First-principles data

1. L21 MnCo2Al: MACE-MPA-0 (machine-learned potential) (remark: without LO-TO splitting) highest-frequency Γ mode without LO–TO splitting 325 cm⁻¹
2. MgAgCl3 [R-3]: PET-OMAD-S+D3(BJ) (machine-learned potential) (remark: without LO-TO splitting) highest-frequency Γ mode without LO–TO splitting 306 cm⁻¹
3. RbAgNa2SeS [Imm2]: MACE-MPA-0 (machine-learned potential) (remark: without LO-TO splitting) highest-frequency Γ mode without LO–TO splitting 246 cm⁻¹
4. Ge3Si6C [R3m]: PBEsol (remark: without LO-TO splitting) highest-frequency Γ mode without LO–TO splitting 718 cm⁻¹
5. strontium titanate (SrTiO3) [P21/m], +1.5% uniaxial deformation along [001]: r2SCAN (remark: without LO-TO splitting) highest-frequency Γ mode without LO–TO splitting 843 cm⁻¹; vs measured: unstrained SrTiO3 (cubic perovskite, Pm-3m): highest zone-centre phonon = 546 cm⁻¹ (earlier experimental reports)
6. intermetallic NbPt [P4/mmm], in the NbRh lattice: r2SCAN (remark: without LO-TO splitting) highest-frequency Γ mode without LO–TO splitting 221 cm⁻¹
7. gallium scandium indium nitride (GaScIn2N4) [Cm], (100) in-plane biaxial strain of +2%, no out-of-plane cell relaxation: PBEsol (remark: without LO-TO splitting) highest-frequency Γ mode without LO–TO splitting 567 cm⁻¹
8. hP12-tungsten diboride [P63/mmc]: r2SCAN (remark: without LO-TO splitting) highest-frequency Γ mode without LO–TO splitting 911 cm⁻¹